## Al(NO3)3·6H2O in C2/c
DFT-r2SCAN results
average electron effective mass: 11.79 m_0

## cubic barium stannate in Pm-3m
r2SCAN, without spin-orbit coupling, over all directions results
average electron effective mass: 0.20 m_0
experiment: BaSnO3 (cubic perovskite, Pm-3m): electron mass 0.19 m_e (doped, film, 300 K, FTIR free carrier absorption with Hall carrier concentration)

## orthorhombic BaCd2O3 in Imm2, carriers: electrons
HSE06 with spin-orbit coupling where it matters, over all directions results
average electron effective mass: 0.29 m_0

## Cd4ZnS5 in R3m
r2SCAN+rVV10, without spin-orbit coupling, over all directions results
average electron effective mass: 0.17 m_0

## monoclinic Sb2OSe2 in C2/m
HSE06 with spin-orbit coupling where it matters results
average electron effective mass: 0.33 m_0

## tetragonal Hg2SnSe4 in I-4
HSE06 with spin-orbit coupling where it matters, over all directions results
average electron effective mass: 0.11 m_0

## monoclinic KLiZn3O4 in Cm
HSE06 with spin-orbit coupling where it matters, over all directions results
average electron effective mass: 0.35 m_0

## AgZnInTe3 in I-42d, carriers: electrons
HSE06 with spin-orbit coupling where it matters, over all directions results
average electron effective mass: 0.10 m_0